hybrid DFT (HSE06) gives MgMo2O4 (Fd-3m) a largest atomic moment of 1.58 μB and a magnetisation of 0.00 T.
DFT (r2SCAN) predicts that the sodalite-type Al6Ca4O12Te(1 1 0) surface (remark: may be polar) has a surface energy of 1.4 J/m2.
DFT (r2SCAN) predicts that Ir2Ti2Dy (I4/mmm, No. 139) (remark: 4f levels left out) has a theoretical band gap of 0.0 eV.
r²SCAN+rVV10 predicts that chalcopyrite ZnSiP2 (I-42d) has a shear modulus of 60 GPa and a Young's modulus of 149 GPa.
r²SCAN+DMFT at 600 K with a fixed double counting predicts that Co4Mn3Si (Im-3m, No. 229) (double counting: fixed, bands: r2scan, kelvin: 600) has a magnetic ions' share of the states at the poorer edge of the gap by DMFT, taken as 0 if there is no gap or a wide band sets it of 0.00 % and a mean lasting moment of the Mn atoms by DMFT of 3.17 μB.
AFQMC on cohesion (with the RPA's size correction) predicts that CdLiKO2 (C2/m, No. 12) has a cohesive energy by AFQMC of 3.32 eV per atom and a share of the cohesive energy that comes from correlation of 47 %.
DFT (r2SCAN) gives Al2GaAs3 (Cc, No. 9) a shear modulus of 46 GPa and a Young's modulus of 114 GPa.
DFT (r2SCAN) predicts that the V4Sc2O9(01-12) surface (P-3c1, No. 165) has a surface energy of 1.3 J/m2.
DFT (r2SCAN) predicts that β-NiMn has a size of the spin polarisation at Fermi level of 40 %.
HSEsol gives ordered ZnTe0.25Se0.75 (R3m, No. 160) a theoretical least direct gap of 1.40 eV, a theoretical band gap with spin-orbit coupling of 1.10 eV, a density of 5.48 g/cm³ and an energy above competing phases of 22 meV/atom.
DFT (r2SCAN) gives the NbCuO3(1 1 1) surface (C2/m, No. 12) (remark: perhaps lowered by a distortion) a surface energy of 0.6 J/m2.
When Mn3Si (Fm-3m) is measured, the volume is 11.71 Å³/atom (diffraction). DFT (r2SCAN) gives D03 trimanganese silicide a volume of 11 Å³/atom.
r²SCAN+U gives Ti2CrF9 (C2, No. 5) a volume of 15 Å³/atom.
When HgWO4 (C2/c) is measured, the volume is 13.47 Å³/atom (295 K, diffraction). r²SCAN+U gives mercury tungstate (HgWO4) (C2/c, No. 15) a volume of 14 Å³/atom.
hybrid DFT (HSE06) predicts that double perovskite barium manganese tungstate (Fm-3m, No. 225) has a theoretical least direct gap of 3.19 eV.
linear response in r²SCAN predicts that NbTiAs (Pnma, No. 62) has an electron-phonon coupling λ in r2SCAN of 0.35.